Formula & Symmetry & System & lab value & Theory & Remark & Calculated energy gap [eV] \\
\hline
In3GaP4 & Cm & -1% uniaxial strain along [001] & In0.75Ga0.25P (P63mc): band gap 1.6 eV (nanostructure, 10 K, photoluminescence assigned to band-to-band emission) & HSE06@PBE & - & 1.32 \\
LiCaF$_3$ & Cmcm, orthorhombic & - & - & HSE06@PBE & - & 8.78 \\
Sr$_2$PtO$_2$S$_2$ & Imm2, orthorhombic & - & - & WC & - & 0.00 \\
C & Fd-3m & -0.5% biaxial strain in the (111) plane & unstrained C (diamond, Fd-3m): band gap 5.5 eV (300 K) & GW (G0W0@PBE) & - & 5.57 \\
tetragonal BaTiO$_3$ & P4mm, tetragonal & - & band gap 3.3 eV (tetragonal) & GW (G0W0@LDA) & - & 3.41 \\
In$_2$Ge$_2$O$_5$ & P$\bar{3}$m1, trigonal & - & - & HSEsol & - & 1.01 \\
PtAl & P4/mmm, tetragonal & - & PtAl (P213): band gap 0 eV (a metal, no gap) & PW91 & - & 0.00 \\
RbCa$_4$AsO$_3$ & P$\bar{6}$m2, hexagonal & fixed KCa$_4$AsO$_3$ cell & - & r²SCAN & - & 1.75 \\
CdS & P63mc & on the lattice of CdSe & unstrained CdS (P63mc): band gap 2.42 eV (bulk) & HSE06@PBE & - & 1.78 \\
CuInF2Cl2 & P4mm & - & - & PBE+D3(BJ) & - & 0.00 \\
SiGe$_3$C$_4$ & P$\bar{4}$3m, cubic & under biaxial strain of +1.5% in the (111) plane & - & HSE06@PBE & - & 2.41 \\
anti-CdI2-type Ag$_2$O & - & +4.5% equibiaxial strain in (0001), other strain components zero & Ag2O (Pn-3m): optical gap 1.34 eV (roughly, from a Tauc plot that assumes an indirect gap, at an unstated temperature, by diffuse reflectance, on a powder) & r²SCAN & - & 0.00 \\
Sr$_2$TiMnO$_6$ & P4/mmm, tetragonal & under biaxial strain of -1.6% in the (001) plane & - & GGA-PBEsol & not the ground state & 0.00 \\
Co$_2$Pt$_2$PbGe & P$\bar{6}$m2, hexagonal & - & - & GGA-PBE & - & 0.00 \\
AgCu$_4$NiSn$_2$ & R3m, rhombohedral & - & - & r²SCAN & - & 0.00 \\
MgSbSe$_3$ & R$\bar{3}$, rhombohedral & - & - & PBE0@PBE & - & 2.22 \\